{"compound": "GeSi12C", "space_group": "R3m", "system": "P_{Ge}, sublattice concentration 1/4", "method": "HISS", "DOS within ~0.4 eV of EF [states/eV per atom]": 0.096}
{"compound": "Ag8Zn2Ga", "system": "(001)-cut slab, ~12 Å thick, indexed on the ordered crystal's axes, outermost Ag replaced by Li", "method": "DFT-LDA", "electron work function [eV]": 3.48}
{"compound": "Pb3Sn3TeSe5", "space_group": "Cm", "method": "DFT (PBEsol)", "average distance from Te to its 6 nearest neighbors [Å]": 3.121, "average distance from Se to its 6 nearest neighbors [Å]": 3.026}
{"compound": "NiAu2In", "space_group": "P4/mmm", "system": "neutral In-on-Ni antisite, 32-atom cell", "method": "optPBE-vdW", "DOS within ~0.4 eV of EF [states/eV per atom]": 0.484}
{"compound": "Li2Al2Se3S", "space_group": "C2", "method": "revTPSS", "remark": "doubtful", "direction-averaged hole mass mh (harmonic mean) [m0]": 0.639}
{"compound": "InAl4AsP4", "space_group": "Imm2", "method": "PET-OMat-S (machine-learned potential)", "transverse wave speed cT in a polycrystalline solid [km s⁻¹]": 3.642, "Debye temperature ΘD from the average sound velocity [K]": 428.2}
{"compound": "Hf2ZrV2Se10", "space_group": "C2/m", "system": "sheet, 1 layer", "method": "DFT-LDA", "DOS within ~0.2 eV of EF [states/eV per atom]": 0.589, "spin polarization near EF [%]": 85.34, "maximum atom-resolved spin moment [μB]": 1.292}
{"compound": "tetragonal rutile VO2", "method": "DFT (PBEsol)", "atomic volume [Å^3/atom]": 9.6, "experimental value": "volume = 9.77 Å³/atom (diffraction)"}